Simulation summary

* bcc SF6 [Im-3m], at 8 GPa: PET-OMAD-S+D3(BJ) (machine-learned potential) average volume per atom 11.0 Å3/atom [lab value: SF6 (C2/m) at ambient pressure: volume = 12.64 Å³/atom (diffraction)]
* C3H3N7S3 [P-1, No. 2]: rVV10 average volume per atom 13.4 Å3/atom
* Ga5Al2P3Sb4 [R3m]: PBEsol average volume per atom 24.9 Å3/atom
* NaSbF6 [Fm-3m]: WC average volume per atom 18.9 Å3/atom [lab value: volume = 17.13 Å³/atom (diffraction)]
* Si3As4 [P-43m, No. 215], -3% uniaxial deformation along [111]: PBEsol average volume per atom 20.8 Å3/atom
* Ba2SnP2 [Immm, No. 71]: PBEsol average volume per atom 27.5 Å3/atom
* SrMoWS6 [C2/m, No. 12]: PBEsol average volume per atom 22.9 Å3/atom
* W2Pb2S5Se3 [P3m1], at 1 GPa: rev-vdW-DF2 (remark: doubtful: this method may have relaxed the cell to another structure than the given one) average volume per atom 21.1 Å3/atom
* trigonal tellurium: LDA average volume per atom 32.1 Å3/atom [lab value: volume = 33.94 Å³/atom (diffraction)]
* Cd5SSeTe3 [R3m, No. 160], R3m atomic arrangement with 21% mixed pairs: PBEsol average volume per atom 31.0 Å3/atom
* Co4NiVS8 [R3m, No. 160]: PBEsol average volume per atom 14.2 Å3/atom
* Ni9ZnBi2 [P4/mmm, No. 123]: SevenNet-0 (machine-learned potential) average volume per atom 13.1 Å3/atom
* Ti2Pd3 [Cmcm]: HSE06 average volume per atom 15.3 Å3/atom [lab value: volume = 15.33 Å³/atom (diffraction)]
* Zr2Ti2MoC4 [Cm, No. 8], (001) biaxial strain, ε = -3%: r²SCAN average volume per atom 12.0 Å3/atom
* lithium peroxide [Cmce, No. 64]: HSE06 average volume per atom 8.7 Å3/atom [lab value: LiO (P63/mmc): volume = 8.47 Å³/atom (diffraction)]
* ε-Cu3Sn [Pmmn, No. 59]: r²SCAN average volume per atom 14.1 Å3/atom [lab value: volume = 14.05 Å³/atom (diffraction)]
* Mn3Fe7Co2Pd2 [P4mm]: PBEsol (remark: doubtful: the cells may be in different spin or electronic states, so their differences needn't come from the stated change) average volume per atom 11.2 Å3/atom
* strontium arsenide [P-3m1, No. 164]: r²SCAN (remark: doubtful: it relaxed to a cell whose proportions differ from the given one's by over 8%) average volume per atom 33.6 Å3/atom
* RbAlSbH [P6_3mc, No. 186]: HSEsol average volume per atom 26.8 Å3/atom
* Ba2HgSbBi [Cmc2_1, No. 36], (001) biaxial strain, ε = +1.5%: PBEsol average volume per atom 37.5 Å3/atom
* Sn6Te5Se [C2/m, No. 12]: r²SCAN average volume per atom 31.4 Å3/atom
* FePd2Au [P4/mmm], spins parallel: PBEsol average volume per atom 14.5 Å3/atom
* Pb5S2Se2Te [R3m]: r²SCAN average volume per atom 29.3 Å3/atom
* Heusler MnCo2Si, (001) biaxial strain, ε = -1.6%: PBEsol average volume per atom 10.6 Å3/atom [lab value: unstrained MnCo2Si (Fm-3m): volume = 11.09 Å³/atom (diffraction)]
* murdochite-type Mg6MnO8, +1% uniaxial deformation along [001]: PBEsol average volume per atom 9.8 Å3/atom
* Ir2Ni [Cmcm, No. 63]: r²SCAN average volume per atom 13.1 Å3/atom
* Mo2Co3Al [P6_3/mmc, No. 194]: PBEsol average volume per atom 12.1 Å3/atom
* rock-salt scandium nitride, (001) biaxial strain, ε = +0.5%: r²SCAN average volume per atom 11.6 Å3/atom [lab value: unstrained ScN (Fm-3m): volume = 11.39 Å³/atom (diffraction)]
* Sc3Zn4Si4 [Immm], -3.6% uniaxial strain along [010]: r²SCAN average volume per atom 16.0 Å3/atom
* WCo4Al3 [I4/mmm, No. 139]: PET-OMat-S (machine-learned potential) average volume per atom 12.3 Å3/atom
* Zr2TiV6Mn3 [Immm, No. 71], +1% uniaxial deformation along [001]: r²SCAN average volume per atom 14.2 Å3/atom
* MoPt3 [Pm-3m, No. 221], (001) biaxial strain, ε = -0.75%: r²SCAN average volume per atom 15.4 Å3/atom